Simulation summary

PBEsol predicts that NaCl-type potassium hydride has a ⟨ε_∞⟩ of 2.853, a direction-averaged n(0) of 1.689 and a linear birefringence (e-ray index minus o-ray index) of 0.000. In the lab, it shows a refractive index of 1.453 (at 589 nm, 298 K). GFN1-xTB (tight binding) gives the scandium gallium oxide ScGa₃O₆ (R3, #146) a volume of 10.1 Å^3/atom. PBEsol predicts that the yttrium scandium indium nitride YScIn₂N₄ (R3̄m, #166) (-3% uniaxial strain along [11-20]) has a low-frequency dielectric constant of 44.5. PET-MAD-S 1.6 (machine-learned potential) gives β′-ZnAu a ΔH_f of -0.22 eV atom⁻¹. Experiment gives it a formation enthalpy of -46.1 kJ/mol (298 K). r2SCAN gives intermetallic TiVFe₂ (P4/mmm, #123) (remark: doubtful) an electronic DOS in a window of about ±0.2 eV centered on the Fermi energy of 0.605 states/eV per atom, a mean carrier speed at the Fermi energy of 3.716 10⁵ m/s, a spin polarization near the Fermi level of 47.99 % and a largest local magnetic moment (spin contribution) of 1.471 μ_B. MACE-MPA-0 (machine-learned potential) predicts that intermetallic RuAl₂ (I4/mmm, #139) (-0.5% uniaxial strain along [100]) has a lowest zone-center optical phonon frequency (negative if imaginary) of 229.4 cm-1. HSE06 predicts that copper aluminum disulfide (CuAlS₂) (I4̄2d, #122) (on the lattice of CuAlSe2) has a calculated lowest direct bandgap of 1.808 eV. In experiments on unstrained CuAlS2 (chalcopyrite, I-42d), the band gap is 3.5 eV (298 K). GW (G0W0 from PBE) gives BN (Fmm2) (+2.4% biaxial strain in the (010) plane) a calculated lowest direct bandgap of 5.969 eV. Experimentally, BN (hexagonal (layered), P63/mmc) has a smallest direct gap of 6.42 eV (film, 300 K, photocurrent excitation spectroscopy).